Simulation summary

compound & symmetry & case & theory & result & lab value \\
\hline
orthorhombic BiSb$_3$SeTe$_5$ & Imm2 & - & PET-OMAD-S (machine-learned potential) & formation energy -0.1 eV/atom & - \\
cubic Ge$_3$Sb$_4$ & Fd-3m & - & PET-OMAD-S (machine-learned potential) & volume 28 Å³/atom & - \\
cubic LaB$_6$ & Pm-3m & - & DFT-LDA & Poisson's ratio (Hill average) 0.198; longitudinal speed of sound in a polycrystal 8.814 km/s; transverse speed of sound in a polycrystal 5.409 km/s; elastic Debye temperature 829.8 K & Poisson's ratio = 0.2, Debye temperature = 396 K \\
rhombohedral GaAlSe$_3$ & R3c & - & MACE-MPA-0 (machine-learned potential) & bulk modulus 63 GPa & - \\
cubic Ge$_2$SnTiO$_6$ & Fm-3m & at 3 GPa & DFT (PBEsol) & lattice constant a 7.810 Å; density 5.687 g/cm³; mean distance to the nearest neighbour 2.087 Å; mean distance from the Ge site to its 12 nearest neighbours 2.762 Å & - \\
TaReS4 & P-6m2 & at 1 GPa & rVV10 & density of states within about 0.2 eV of the Fermi level 0.742 states/eV per atom & - \\
Sc8InGaAl2N12 & P-1 & -4.5% biaxial strain in the (001) plane & DFT (PBE) & volume 10 Å³/atom & - \\
rhombohedral CaSnO$_3$ & R-3 & at 12 GPa & DFT (PBEsol) & volume 12 Å³/atom & CaSnO3 (R-3) at ambient pressure: volume = 13.29 Å³/atom (diffraction) \\
Ru2RhPt & P3m1 & - & SevenNet-0 (machine-learned potential) & formation energy 0.1 eV/atom & - \\
Mg3CrO4F & I4/mcm & - & DFT (r2SCAN) & magnetic moment 0.0 μB/atom & - \\
rhombohedral ReNiPt$_4$Ga$_2$ & R-3m & - & PET-OMat-S (machine-learned potential) & lowest optical phonon at the zone centre (negative if imaginary) 29.31 cm⁻¹ & - \\
Ga3AlO6 & Cm & -3.6% uniaxial strain along [010], other dimensions held & GLLB-SC & theoretical band gap 5.2 eV & Al0.5Ga1.5O3 (alloy, monoclinic beta, C2/m): band gap = 5.15 eV (film, XPS energy loss onset) \\